A neutral P interstitial in Ga10AlInP10As2 (P1) (24-atom cell, from the pure elements) was studied in r2SCAN+D3(BJ)-ATM (remark: doubtful: it includes the strain energy of another functional's geometry), where its formation energy equals 2.98 eV. BaSi(100) (Cmcm) (9.9 Å thick film) was studied in DFT (PBEsol), where its density of states within about 0.2 eV of the Fermi level equals 0.730 states/eV per atom. Within DFT (PBEsol), orthorhombic CuSe₂(100) (12.7 Å thick film) is found to have a work function of 5.07 eV. A two-dimensional crystal of SnSSe (P6₃mc) (N = 2 layers) was studied in r2SCAN+D3(BJ) (remark: doubtful), where its ionization energy equals 6.67 eV. γ-Si₃N₄ was studied in DFT (PBE), where its volume equals 8.4 Å³ per atom. In the lab, Si3N4 (P63/m) shows a volume of 10.39 Å³/atom (200 K, diffraction). Within PET-OMat-S (machine-learned potential), YIrCoSi2 (I-4m2) is found to have a lowest optical phonon at the zone centre (negative if imaginary) of 138.9 cm⁻¹. Within vdW-DF, a two-dimensional crystal of CrNbS₂Se₂ (P2/m) (N = 2 layers) is found to have a density of states within about 0.2 eV of the Fermi level of 0.378 states/eV per atom, a spin polarisation near the Fermi level of 17.65 % and a largest spin moment on one atom of 2.478 μB. Sn substituting for Bi in Bi2Ti4O11 (C2/m) (1 in 4) was studied in DFT (PBE) (remark: doubtful), where its largest spin moment on one atom equals 0.114 μB.